Task: estimate the DFT-HSE06 result for the (110) surface of diamond cubic Si in Fd-3m (9.7 Å film, hydrogen-capped).
Answer: ionization energy 5.1 eV

Q: What does DFT-r2SCAN give for ScAgO₂ in P6₃/mmc, No. 194?
A: The calculated widest band gap in the vicinity of the Fermi level is 2.533 eV and the calculated HOMO-LUMO energy gap ΔE_HL is 2.533 eV.
In the lab, ScAgO2 (R-3m) shows an optical gap of 3.8 eV (powder, diffuse reflectance).

Task: estimate the DFT-PBE result for a Hf substitutional on Na in NaPd₃O₄ in Pm3̄n, No. 223 (1 of 4 replaced).
Answer: ΔE_sub -6.0 eV

Task: estimate the DFT-r2SCAN result for a neutral Bi-on-Sb antisite in a sheet of SnBiSbS₄ (28-atom host supercell).
Answer: height difference Δz between the highest and lowest atoms 10.04 Å, average nearest-neighbor outward relaxation at the defect site 0.043 Å and displacement d_max of the most displaced host atom 0.247 Å

Task: estimate the PET-OMat-S (machine-learned potential) result for Ta substituting for Zr in C15 ZrZn2 in Fd-3m (1 in 8).
Answer: ΔE_sub 0.8 eV

Task: estimate the DFT-PBEsol result for PbCdSSe (112̄0) in R3m, No. 160 (4.0 Å thick layer).
Answer: surface energy σ 0.2 J m⁻²

Task: estimate the rev-vdW-DF2 result for a sheet of SnBiSbTe4 in R3m (1 layer) (remark: doubtful).
Answer: ionization energy 5.2 eV

Task: estimate the revPBE result for a Zr substitutional on In in InN (indium(III) nitride) (1 of 18 replaced) (remark: doubtful: it includes the strain energy of another functional's geometry).
Answer: ΔE_sub -3.5 eV

Task: estimate the RPBE result for delta-zinc dichloride (100) (6.4 Å thick layer) (remark: doubtful: it includes the strain energy of another functional's geometry).
Answer: surface energy σ 0.1 J m⁻²

Task: estimate the MACE-MPA-0 (machine-learned potential) result for IrPtGeSi in Pmn21.
Answer: bulk modulus B 192 GPa

Task: estimate the DFT-r2SCAN result for a neutral Al-on-Ni antisite in CoNiAl₂ in P2₁, No. 4 (32-atom host supercell).
Answer: average nearest-neighbor outward relaxation at the defect site 0.034 Å and displacement d_max of the most displaced host atom 0.137 Å

Q: What does DFT-PBE give for a neutral In monovacancy (next to 1 N) in In₆NP₅ in P2, No. 3 (24-atom supercell, elemental reference states)?
A: The defect formation energy is 3.9 eV.

Task: estimate the MS2 result for Mo₂CrN₃ in R32, No. 155.
Answer: volume 9 Å³/atom

Q: What does DFT-PBEsol give for Sn₂PbSi in R3m, No. 160?
A: The electronic DOS in a window of about ±0.2 eV centered on the Fermi energy is 0.126 states/eV per atom.

Q: What does PET-OMAD-S (machine-learned potential) give for Pb₄SSeTe₂ in C2/m, No. 12 (remark: without LO-TO splitting)?
A: The highest Γ-point phonon frequency is 162 1/cm.

Q: What does PBE+D3(BJ) give for Ag₂Cu₃Al₅ (010) in C2/m, No. 12 (8.3 Å thick layer) (remark: doubtful: it includes the strain energy of another functional's geometry)?
A: The surface energy σ is 1.6 J m⁻².

Task: estimate the PBE+D3 result for the (11-20) surface of CuPt-ordered InGaP2 in R3m (8.0 Å film).
Answer: ionization energy 5.3 eV

Q: What does DFT-PBE give for K3SbSe4 in R3c (remark: doubtful: it includes the strain energy of another functional's geometry)?
A: The enthalpy of formation is -0.8 eV/atom.

Task: estimate the DFT (LDA) result for a Br substitutional on Te (site 4 of 5) in Ge₂BiGaTe₅ in P3m1, No. 156 (dopant: Br, 20%).
Answer: electronic DOS in a window of about ±0.4 eV centered on the Fermi energy 0.293 states/eV per atom

Q: What does DFT-PBE give for a neutral N monovacancy (next to 1 Al and 3 B) in AlBN₂ in P3m1, No. 156 (-1% biaxial strain in the (0001) plane, 36-atom supercell)?
A: The largest atomic spin magnetic moment is 0.198 μ_B.

Q: What does DFT-r2SCAN give for the (001) face of Ge (germanium) in Cmcm, No. 63 (13.2 Å slab, dangling bonds saturated with H)?
A: The ionization energy is 4.4 eV.

Q: What does DFT-PBE give for zinc blende SiGe in F4̄3m, No. 216?
A: The bulk modulus B is 75 GPa.

Q: What does DFT-PBE give for the (110) surface of zinc-blende ZnSe in F-43m (11.9 Å film)?
A: The calculated band gap is 1.8 eV.
In the lab, bulk ZnSe (F-43m) shows a band gap of 2.58 eV (298 K).

Task: estimate the optB88-vdW result for the (110) face of Rb₂SiF₆ (rubidium fluorosilicate) in Fm3̄m, No. 225 (12.2 Å thick layer) (remark: doubtful: it includes the strain energy of another functional's geometry).
Answer: surface energy σ 0.4 J m⁻²

Task: estimate the LDA (VWN) result for ZnCdGa4O8 in F-43m (remark: doubtful: it includes the strain energy of another functional's geometry).
Answer: ΔH_mix relative to CdGa₂O₄ (Fd3̄m) and ZnGa₂O₄ (Fd3̄m) 14.74 meV/atom

Q: What does DFT-PBE give for trigonal barium disilicide?
A: The electronic DOS in a window of about ±0.2 eV centered on the Fermi energy is 0.329 states/eV per atom.

Q: What does DFT-PBEsol give for IrCo₂ in P3̄m1, No. 164 (-0.8% biaxial strain in the (0001) plane)?
A: The electronic DOS in a window of about ±0.4 eV centered on the Fermi energy is 1.075 states/eV per atom, the spin polarisation of the electronic states near the Fermi level is -20.16 % and the largest atomic spin magnetic moment is 1.641 μ_B.

Q: What does DFT-PBEsol give for AuIn2 in Fm-3m?
A: The electronic DOS in a window of about ±0.4 eV centered on the Fermi energy is 0.320 states/eV per atom.

Q: What does PET-OMAD-S (machine-learned potential) give for B₆N₃SbP₂ in P31m, No. 157?
A: The bulk modulus B is 193 GPa.

Q: What does DFT-r2SCAN give for a neutral W monovacancy in TaWC in P3m1, No. 156 (27-atom host supercell)?
A: The electronic DOS in a window of about ±0.4 eV centered on the Fermi energy is 0.342 states/eV per atom.

Q: What does PET-OMAD-S+D3(BJ) (machine-learned potential) give for S substituting for As (next to 1 B) in AlBAs2 in R3m (1 in 14)?
A: The ΔE_sub is -1.5 eV.

Task: estimate the DFT (LDA) result for Nb₃W₃C₅ in Cm, No. 8 (remark: doubtful: it includes the strain energy of another functional's geometry).
Answer: enthalpy of formation -0.3 eV/atom